First-principles data

When Na₃AgLi₂Sb₂ [No. 156] is calculated with r²SCAN+D3(BJ), the volume is 23.0 Å³/atom.

We ran rSCAN on Y₃ZrO [No. 221] and found that its energy of formation is -1.19 eV/atom.

When LaNbO4 [Cmc21] is calculated with B3LYP, the theoretical band gap is 4.75 eV. In the lab, LaNbO4 (monoclinic fergusonite, C2/c) shows a band gap of 4.35 eV (powder, UV-vis diffuse reflectance).

We ran r2SCAN meta-GGA on SrSiO₃ (strontium metasilicate) [No. 221] and found that its volume is 9.8 Å³/atom. As measured, SrSiO3 (C2/c) has a volume of 14.87 Å³/atom (293 K, diffraction).

When RuO₂ (ruthenium oxide) [No. 136] (+1.5% strain along [100], no Poisson relaxation) is calculated with r2SCAN meta-GGA, the electron-phonon coupling constant λ is 0.705 and the electrons' mean free path at 300 K is 5.165 nm.

When Rb₂LuGaBrCl₅ [No. 1] is calculated with DFT (PBEsol) (remark: doubtful: the cell and its end members may not have kept one structure), the energy of mixing from Rb2LuGaBr6 and Rb2LuGaCl6 in the R-3 structure is -1.668 meV/atom.

When ordered Mg₀.₂Cd₀.₈O [No. 82] (-1.5% uniaxial deformation along [001]) is calculated with DFT (PBEsol) (remark: without LO-TO splitting), the top optical phonon is 506 cm-1.

We ran HSE06 hybrid DFT on MgHf₂Zr [No. 99] and found that its theoretical band gap is 0.00 eV.

When BaTeSe₂ [No. 99] is calculated with WC, the bulk modulus is 42 GPa.

When PtZn₃ [No. 123] is calculated with DFT (PBEsol), the theoretical band gap is 0.00 eV.

We ran HSE06+D3(BJ) on GaInS₃ [No. 36] and found that its theoretical band gap is 2.85 eV. In experiments on GaInS3 (P61), the band gap is 2.73 eV (imaging spectroscopic ellipsometry).

We ran PBEsol+D3 on Sr2Sb2O2S3 [C2/m] (+1.2% biaxial strain in the (001) plane) and found that its theoretical smallest direct gap is 1.008 eV. In experiments on unstrained Sr2Sb2O2S3 (P21/c), the band gap is 2.44 eV (powder, diffuse reflectance).

When AuNiS₂ [No. 166] is calculated with DFT (PBEsol), the elastic Debye temperature is 266.2 K.

We ran DFT (PBEsol) on BaNaN [I4mm] (remark: doubtful: the gap is so narrow that the bands may be inverted) and found that its hole mass (harmonic mean over directions) is 0.505 m_e.

When TaZnGaAl [I-4m2] is calculated with DFT (PBEsol), the lowest optical phonon at the zone centre (negative if imaginary) is 110.9 cm⁻¹, the resistivity from phonons at 300 K (in the basal plane) is 16.21 μΩ cm, the resistivity from phonons at 300 K (along c) is 14.14 μΩ cm, the electron-phonon coupling constant λ is 0.257 and the electrons' mean free path at 300 K is 10.78 nm.

When AlAsO₄ (aluminium arsenate) [No. 63] is calculated with v2-sregTM (remark: doubtful), the hole mass (harmonic mean over directions) is 2.820 m_e.

When Y₆Zn₃HgIn₂ [No. 107] is calculated with DFT (PBEsol), the energy of formation is -0.47 eV/atom.

When ScPd2Cu [P4/mmm] is calculated with DFT (PBEsol), the elastic constant C13 is 123.8 GPa, the elastic constant C33 is 225.1 GPa, the elastic constant C44 is 67.52 GPa, the Drude plasma energy (mean over directions) is 2.594 eV, the Drude plasma energy (in the basal plane) is 2.582 eV and the Drude plasma energy (along c) is 2.619 eV.

We ran HSE06 hybrid DFT on YIn₄GaN₆ [No. 12] (lattice fixed to that of ScIn₄GaN₆) and found that its theoretical smallest direct gap is 1.491 eV.

We ran r2SCAN meta-GGA on chalcopyrite beryllium silicon nitride (external pressure of 5 GPa) (remark: without LO-TO splitting) and found that its top optical phonon is 921 cm-1.

We ran PET-OMAD-S (machine-learned potential) on Hf₂C [No. 166] and found that its bulk modulus is 127 GPa.

We ran HSE06 hybrid DFT on Cs₂PbSb₂ [No. 72] and found that its volume is 49.7 Å³/atom.

When HfGeO₄ (hafnium germanate) [No. 31] is calculated with DFT (PBEsol) (remark: without LO-TO splitting), the top optical phonon is 799 cm-1.

When W₃Al₄ [No. 139] is calculated with TM, the density of states within about 0.2 eV of the Fermi level is 0.654 states/eV per atom.